Calculations on KLuSe2 (space group P-3m1) (+2% biaxial strain in the (10-10) plane) with r2SCAN meta-GGA yield an ε(0) of 12.0. Measurements on PtAl (cubic chiral B20 (FeSi type), P213) find a resistivity of 51 μΩ cm (single crystal, 300 K, electrical transport). With GGA-PBEsol, we obtain for PtAl (space group P3m1) an ab-plane electron-phonon resistivity at 300 K of 16.32 μΩ-cm, a ρ$_{ph}$(300 K) along c of 22.66 μΩ-cm, a total EPC strength λ of 0.397 and an electron mean free path λ (300 K) of 9.326 nm. Calculations on CoNiAgIr (space group Pmm2) (+1% uniaxial strain along [010]) with DFT-LDA yield a density of states within about 0.2 eV of the Fermi energy of 1.460 states/eV per atom, an average band velocity magnitude at E$_{F}$ of 1.970 10⁵ m/s, a near-E$_{F}$ spin polarization of -41.25 % and a largest on-site spin moment of 1.583 Bohr magnetons. With GGA-PBEsol, we obtain for PbSnTe$_{2}$ (space group R3m) (uniaxial strain ∥ [1$\bar{1}$00]: -1.2%) a strain energy per atom of 0.576 meV per atom and a uniaxial stress (+ tensile, − compressive) of -0.426 GPa. With r2SCAN meta-GGA, we obtain for naquite (FeSi) (+2% equibiaxial strain in (001)) a strain energy per atom of 12.25 meV per atom and an average in-plane stress (tensile positive) of 8.969 GPa. With DFT-LDA, we obtain for KBrCl$_{2}$ (space group R$\bar{3}$m) a computed min. direct gap of 2.392 eV. Calculations on KNaCdSe$_{2}$ (space group I$\bar{4}$m2) with WC yield a computed band gap E$_{g}$ of 0.99 eV. Calculations on 3R-CuAlO$_{2}$ with PBEsol+DMFT yield a maximum long-time d-shell magnetic moment in the paramagnetic phase of 0.006 Bohr magnetons and a max. d-shell μ$_{inst}$ of 0.365 Bohr magnetons. With HSE06 hybrid DFT, we obtain for RbLaO$_{2}$ (space group R3m) (lattice fixed to that of CsLaO$_{2}$) a computed min. direct gap of 4.635 eV. Calculations on LaZrAu$_{2}$Ge$_{2}$ (space group P$\bar{3}$m1) with SevenNet-0 (machine-learned potential) yield an elastic stiffness c44 of 20.09 GPa, a Poisson's ratio (Voigt–Reuss–Hill average) of 0.423, a speed of sound (longitudinal, polycrystalline) of 3.479 km/s, a S-wave velocity of the polycrystalline material of 1.272 km/s and a Debye temperature from elastic constants of 154.4 K. With r2SCAN meta-GGA, we obtain for Rb2LiIrBr6 (space group P-3m1) (+1.2% biaxial strain in the (11-20) plane) an average volume per atom of 31.1 Å^3/atom. Calculations on MoIr (space group P4/mmm) with v2-sregTM yield a density of states within about 0.2 eV of the Fermi energy of 0.502 states/eV per atom and an average band velocity magnitude at E$_{F}$ of 7.480 10⁵ m/s. Calculations on MnCoP$_{4}$ (space group P2/m) with GGA-PBEsol yield a formation energy from the elements of -0.64 eV/atom. With PET-OMAD-S (machine-learned potential), we obtain for NbMoN (space group Pmn2$_{1}$) a compression modulus of 260 GPa. Calculations on SrMg$_{2}$O$_{3}$ (space group Immm) with DFT-LDA yield a computed band gap E$_{g}$ of 3.29 eV. With GGA-PBEsol, we obtain for KHg2InSe4 (space group I222) (remark: without LO-TO splitting) a maximum zone-center phonon frequency (no LO-TO splitting) of 238 cm-1. Calculations on Zr$_{2}$RuRh (space group Fm$\bar{3}$m) with SCAN yield an average volume per atom of 17.3 Å^3/atom. With HSE06 hybrid DFT, we obtain for TaAlC$_{2}$ (space group P4/mmm) (lattice fixed to that of HfAlC$_{2}$) a density of states within about 0.2 eV of the Fermi energy of 0.156 states/eV per atom and an average band velocity magnitude at E$_{F}$ of 5.745 10⁵ m/s. Calculations on Li$_{2}$BaSe$_{2}$ (space group P$\bar{3}$m1) with PBEsol+D3(BJ) yield a formation energy from the elements of -1.57 eV/atom. With optB88-vdW, we obtain for Ba4CaSe5 (space group R-3m) an average volume per atom of 34.9 Å^3/atom. Calculations on ScPS2Se2 (space group C2) with DFT-LDA yield a compression modulus of 33 GPa. With GGA-PBEsol, we obtain for ordered Cd$_{0.75}$Zn$_{0.25}$S$_{0.75}$Te$_{0.25}$ (space group R3m) a conduction-band effective mass of 0.10 m₀. With WC, we obtain for Mn3AuN (space group Pm-3m) (remark: not the ground state) a density of states within about 0.2 eV of the Fermi energy of 0.439 states/eV per atom, a near-E$_{F}$ spin polarization of -4.50 % and a largest on-site spin moment of 3.145 Bohr magnetons. Calculations on Mg$_{2}$WRh$_{3}$ (space group P4/mmm) with GGA-PBEsol yield a compression modulus of 159 GPa. Calculations on B$_{2}$PAs (space group P$\bar{4}$m2) (uniaxial strain ∥ [100]: -2.4%) with PET-MAD-S 1.6 (machine-learned potential) yield an average volume per atom of 12.4 Å^3/atom. With HSE06 hybrid DFT, we obtain for LuTaSe$_{4}$ (space group P2/c) (uniaxial strain ∥ [010]: -1%) a longest Lu–neighbour distance in the first coordination sphere of 3.022 Å and an average strain perpendicular to the loading direction of 0.305 %. Calculations on wurtzite-derived Mg$_{2}$PN$_{3}$ (uniaxial strain ∥ [001]: +0.5%) with GGA-PBEsol yield a computed min. direct gap of 4.346 eV. Calculations on AgI$_{3}$ (space group R$\bar{3}$m) with vdW-DF-cx (remark: doubtful: it relaxed to a cell whose proportions differ from the given one's by over 8%) yield an average volume per atom of 37.0 Å^3/atom. With r2SCAN+SOC, we obtain for Be$_{2}$Zn$_{3}$STe$_{4}$ (space group R3m) (remark: doubtful: it includes the strain energy of another functional's geometry) a formation energy from the elements of -0.53 eV/atom. With PBEsol on HSE06 bands with spin–orbit coupling, we obtain for ScSbO4 (space group Cmmm) (-1% biaxial strain in the (010) plane) a μ$_{n}$ (directional avg., T = 300 K) of 203.4 cm² V⁻¹ s⁻¹, an average electron mobility in the strained plane at 300 K of 240.8 cm² V⁻¹ s⁻¹ and a μ$_{e}$,⊥(300 K) along the strain-plane normal of 128.6 cm² V⁻¹ s⁻¹. With AM05, we obtain for Al7P2Bi3Sb2 (space group R3m) (remark: doubtful: it includes the strain energy of another functional's geometry) a formation energy from the elements of -0.03 eV/atom. With DFT-LDA, we obtain for ScPdAs (space group F$\bar{4}$3m) a formation energy from the elements of -1.10 eV/atom.